Calculated properties

r2SCAN+D3(BJ) run on SnZrSSe3 (P3m1) (remark: without LO-TO splitting) finished: highest optical phonon frequency at Γ = 322 1/cm
HISS run on SiO2 (Ibam) finished: calculated direct band gap = 8.919 eV [observed: SiO2 (P42/mnm): optical gap 8.75 eV (single crystal, 290 K, optical absorption threshold)]
DSH run on Rb2LaAgI6 (P-3m1), on the lattice of Cs2LaAgI6 finished: calculated direct band gap = 4.832 eV
optB86b-vdW run on Hf4AuGeC2 (P-6m2) finished: calculated VBM–CBM gap = 0.0 eV
HSE06 run on Mg6ZrO8 (Fm-3m) finished: calculated direct band gap = 6.270 eV
r2SCAN+D3(BJ) run on InGeS3 (P-31m) finished: lattice parameter a = 6.294 Å, c lattice constant = 6.547 Å, density = 4.193 g/cm3, average nearest-neighbor distance ⟨d_NN⟩ = 2.312 Å
HSE06 run on HfPtPd2 (I4/mmm) finished: lowest zone-centre optic mode frequency (negative when imaginary) = 111.8 1/cm
PET-MAD-S 1.6+D3(BJ) (machine-learned potential) run on Na3LuI6 (R3) finished: formation energy = -1.7 eV atom⁻¹
PBEsol run on ZnLi3 (I4/mmm) finished: formation energy = -0.1 eV atom⁻¹
GFN1-xTB (tight binding) run on ordered PbS0.25Se0.5Te0.25 (P4/mmm), +1% biaxial strain in the (001) plane, other dimensions held (remark: without LO-TO splitting) finished: highest optical phonon frequency at Γ = 247 1/cm
r²SCAN run on Na2TlNbO4 (I-42m) finished: lattice parameter a = 5.885 Å, c lattice constant = 7.626 Å, density = 5.122 g/cm3, average nearest-neighbor distance ⟨d_NN⟩ = 2.094 Å
PBEsol run on SrAg4Sb2 (R-3m), +2% uniaxial strain along [11-20] finished: cell volume per atom = 23 Å³ per atom [observed: unstrained SrAg4Sb2 (R-3m): volume 23.19 Å³/atom (295 K, diffraction)]